Q: What does r2SCAN meta-GGA give for Al3 As2 P1 (Imm2)?
A: The V/N is 22.1 Å^3/atom.

Task: estimate the r2SCAN meta-GGA result for Li4Ge4As3P (R3m).
Answer: V/N 20.0 Å^3/atom

Task: estimate the rVV10 result for ordered Ti<sub>0.25</sub>Zr<sub>0.75</sub>S<sub>1.25</sub>Se<sub>0.75</sub> (P3m1).
Answer: incompressibility 37 GPa

Q: What does WC give for Ga1 Ti1 (Cmcm)?
A: The mean density of states in a window of roughly ±0.2 eV centred on E<sub>F</sub> is 0.754 states/eV per atom and the average Fermi velocity is 3.739 10⁵ m/s.

Task: estimate the r2SCAN meta-GGA result for Bi2 O6 Pb1 Sn1 (R-3).
Answer: minimum optical phonon frequency ω<sub>min</sub> at the Γ point (imaginary modes negative) 58.35 cm-1, directionally averaged lattice thermal conductivity κ<sub>L</sub> at room temperature 1.684 W/m·K, κ<sub>L</sub> (⊥ c, 300 K) 1.794 W/m·K, c-axis κ<sub>lat</sub> at room temperature 1.464 W/m·K and Tr(κ<sub>L</sub>)/3 at room temperature with zero isotopic mass variance 1.685 W/m·K

Task: estimate the DFT (PBEsol) result for In4AlP4Sb (R3m) (remark: doubtful: two programs disagree under PBEsol).
Answer: c-axis κ<sub>lat</sub> at room temperature 2.985 W/m·K

Q: What does HSE06 hybrid DFT give for Cs3PS4 (I-43m)?
A: The calculated direct band gap is 3.918 eV.

Q: What does DFT (PBEsol) give for Co1 Ni3 (I4/mmm)?
A: The ΔE<sub>f</sub> is 0.00 eV/atom.

Q: What does vdW-DF3-opt2 give for Ca1 Hf1 Pt2 Sn1 (I-4m2) (on the lattice of CaTiPt2Sn)?
A: The mean density of states in a window of roughly ±0.2 eV centred on E<sub>F</sub> is 0.571 states/eV per atom.

Q: What does r2SCAN meta-GGA give for ordered In<sub>0.75</sub>Al<sub>0.25</sub>P<sub>0.75</sub>Sb<sub>0.25</sub> (R3m) (remark: doubtful)?
A: The static relative permittivity is 13.0.

Q: What does DFT (PBEsol) give for MgPtPdGe (Pmmm)?
A: The incompressibility is 148 GPa.

Task: estimate the MEAM (force field) result for PtNi (R-3m) (+1% biaxial strain in the (11-20) plane).
Answer: strain energy per atom 2.738 meV per atom and average in-plane normal stress (+ tensile, − compressive) 3.301 GPa

Q: What does r2SCAN+SOC give for C3 Hf2 Ta2 (I4/mmm)?
A: The ΔE<sub>f</sub> is -0.79 eV/atom.

Task: estimate the r2SCAN meta-GGA result for O3 Se1 (R-3c).
Answer: highest zone-center phonon frequency of the computed cell 737.2 cm-1

Q: What does rVV10 give for Ge5 P6 Sn1 (Cm)?
A: The incompressibility is 40 GPa.

Task: estimate the r2SCAN meta-GGA result for Ga3 Hf2 Zn1 (R-3m).
Answer: crystallographic density D<sub>x</sub> 10.66 g/cm3, mean nearest-neighbour (NN) spacing 2.720 angstrom, lattice constant a 5.215 angstrom, lattice parameter c 12.53 angstrom and avg. NN distance at the Hf site (16 neighbors) 3.072 angstrom

Q: What does GLLB-SC give for NaBO2 (Cmc21) (+3% uniaxial strain along [010], other dimensions held)?
A: The calculated band gap E<sub>g</sub> is 8.79 eV.

Task: estimate the MS0 result for Ba1 F6 Si1 (R-3m) (+2% uniaxial strain along [0001]).
Answer: V/N 13.3 Å^3/atom
Experiment gives unstrained Ba1 F6 Si1 (R-3m) a volume of 13.08 Å³/atom (diffraction).

Q: What does r2SCAN meta-GGA give for Hf1 Lu2 O5 (Cmcm) (remark: without LO-TO splitting)?
A: The highest-frequency Γ mode without LO–TO splitting is 732 cm-1.

Q: What does SevenNet-0 (machine-learned potential) give for Fe2Co3Pt (P4mm) (remark: doubtful: it relaxed to a cell whose proportions differ from the given one's by over 8%)?
A: The incompressibility is 123 GPa.

Task: estimate the SevenNet-l3i5 (machine-learned potential) result for La1 N1 Ni2 P1 (Cmcm).
Answer: incompressibility 152 GPa

Q: What does PBEsol+D3 give for NaCl-type InSe?
A: The mean density of states in a window of roughly ±0.2 eV centred on E<sub>F</sub> is 0.495 states/eV per atom and the average Fermi velocity is 8.471 10⁵ m/s.

Q: What does DFT (PBEsol) give for Ca1 Cl2 I2 Rb2 (I4/mmm) (at 3 GPa) (remark: without LO-TO splitting)?
A: The highest-frequency Γ mode without LO–TO splitting is 355 cm-1.

Task: estimate the DFT-LDA result for Bi1 Se2 Ti1 (P-6m2).
Answer: V/N 22.8 Å^3/atom